At the r2SCAN+D3(BJ) level, orthorhombic Ag1 S2 Sb1 (Pnma) shows a volume of 23.1 Å³ per atom. As measured, Ag1 S2 Sb1 (C2/c) has a volume of 23.17 Å³/atom (diffraction).
At the DFT (PBEsol) level, trigonal Al1 Nd1 Si2 (P3̄m1) shows a volume of 20.0 Å³ per atom.
At the DFT (PBEsol) level, cubic Bi1 Na2 Rb1 (Fm3̄m) shows a volume of 31.6 Å³ per atom.
At the HSE06 hybrid DFT level, SrPdGe3 (I4mm) shows a volume of 20.6 Å³ per atom.